Lattice constant a: calculated and measured

CoTe2 (P-3m1). Calculations give 3.764 Å with r2SCAN, 3.76 Å with rev-vdW-DF2 and 3.731 Å with PBEsol. Experiment gives 3.79 Å (CdI2 type, high-temperature phase), 3.784 Å (CdI2 type, quenched), 3.78 Å (CdI2 type (C6)) and 3.792 Å (CdI2 type, nominal composition).

Ba2ErTaO6 (Fm-3m). Calculations give 8.387 Å with PBEsol. Measurements give 8.422 Å (experimental value quoted from Mukherjee) and 8.424 Å (experimental value quoted from Doi and Hinatsu).

PbFCl-type BaFBr. Calculations give 4.522 Å with r2SCAN, 4.455 Å with PBEsol and 4.538 Å with PBE. Experiment gives 4.503 Å (PbFCl type).

RbAu4In2 (I4/mcm). Calculations give 8.834 Å with PBEsol and 8.987 Å with r2SCAN. Experiment gives 8.835 Å (293 K, diffraction).

CaPd2As2 (I4/mmm). Calculations give 4.282 Å with PBEsol, 4.302 Å with r2SCAN and 4.357 Å with PBE. Experiment gives 4.299 Å and 4.282 Å (ThCr2Si2-type, collapsed tetragonal, powder XRD).

TbNiSb (F-43m). Calculations give 6.218 Å with LDA. Measurements give 6.304 Å (MgAgAs type (half-Heusler)).

B1 CsBr. Calculations give 7.387 Å with PBE, 7.318 Å with r2SCAN and 7.2 Å with PBEsol. Experiment gives 7.23 Å (β, rock-salt).

Pd3Ag2S (P4132). Calculations give 7.287 Å with r2SCAN. Experiment gives 7.247 Å (coldwellite, cubic) and 7.229 Å (single crystal, 293 K, single-crystal X-ray diffraction).

NaSe2 (I-42d). Calculations give 10.27 Å with r2SCAN. Measurements give 10.193 Å (diffraction).

CeSeF (P4/nmm). Calculations give 3.988 Å with PBEsol. Measurements give 4.09 Å (powder XRD).

Co5BSi2 (I4/mcm). Calculations give 8.55 Å with r2SCAN. In the lab it is 8.62 Å.

β-cristobalite SiO2 (Fd-3m). Calculations give 7.403 Å with r2SCAN, 7.461 Å with PBE, 7.385 Å with LDA and 7.435 Å with PBEsol. In the lab it is 7.18 Å (cristobalite, single crystal, cubic), 7.16 Å (beta cristobalite), 7.12 Å (high cristobalite, high-temperature form) and 7.13 Å (high cristobalite (cubic), high-temperature form, called alpha in source).